Computed values

Task: estimate the DFT (PBEsol) result for the (11-20) ScTlCaN2 surface in #160 (3.4 Å film).
Answer: valence band maximum below the vacuum level 3.07 eV

Task: estimate the DFT-LDA result for the (110) B3 BeTe surface (9.9 Å film).
Answer: valence band maximum below the vacuum level 5.52 eV

Q: What does HSEsol give for the (100) surface of In2AsSb in Pmn21 (9.1 Å film)?
A: The valence band maximum below the vacuum level is 5.19 eV.

Q: What does DFT (PBE) give for the (110) rock-salt LiH surface (9.9 Å film)?
A: The valence band maximum below the vacuum level is 4.07 eV.

Q: What does rev-vdW-DF2 give for the (100) surface of InAl2P3 in Cmc21 (12.0 Å film)?
A: The valence band maximum below the vacuum level is 5.82 eV.

Task: estimate the DFT (PBEsol) result for the (010) Ta2O5 surface in #65 (19.5 Å film).
Answer: valence band maximum below the vacuum level 5.65 eV

Task: estimate the DFT (PBEsol) result for a sheet of Ge2SSe in P21/m (1 layer).
Answer: valence band maximum below the vacuum level 4.68 eV
Experiment gives Ge2SSe (alloy, Pnma) an ionisation energy of 5.6 eV (XPS).

Task: estimate the DFT-LDA result for an atomically thin sheet of Ge2SbAlSe5 in #156 (1 layer) (remark: doubtful).
Answer: valence band maximum below the vacuum level 5.74 eV

Task: estimate the HSE06+D3(BJ) result for the (110) chalcopyrite GaCuSe2 surface (7.9 Å film).
Answer: valence band maximum below the vacuum level 5.83 eV

Q: What does PBE+D4 give for the (11-20) ordered GaP0.5As0.5 surface in #156 (3.9 Å film)?
A: The valence band maximum below the vacuum level is 5.55 eV.

Task: estimate the DFT-LDA result for an atomically thin sheet of BiSbSeS2 (remark: doubtful).
Answer: valence band maximum below the vacuum level 6.36 eV

Q: What does HSE06@PBE give for the (10-10) GaN surface (8.4 Å film)?
A: The valence band maximum below the vacuum level is 6.52 eV.
As measured, GaN (P63mc) has an ionisation energy of 7.5 eV (p-type; sum of electron affinity and band gap).

Task: estimate the HSE06@PBE result for the (11-20) ordered Cs0.5Rb0.5I surface in #166 (10.8 Å film).
Answer: valence band maximum below the vacuum level 5.91 eV

Q: What does PBE+D3(BJ) give for an atomically thin sheet of Re3S4Cl in #2 (2 layers)?
A: The valence band maximum below the vacuum level is 6.68 eV.

Task: estimate the HSE06@PBE result for an atomically thin sheet of Bi3SbTe6 in #8 (1 layer).
Answer: valence band maximum below the vacuum level 5.47 eV

Q: What does PW91 give for the (001) surface of stishovite (SiO2) in P42/mnm (6.7 Å film)?
A: The valence band maximum below the vacuum level is 6.99 eV.
Experiment gives SiO2 (amorphous) an ionisation energy of 9.4 eV.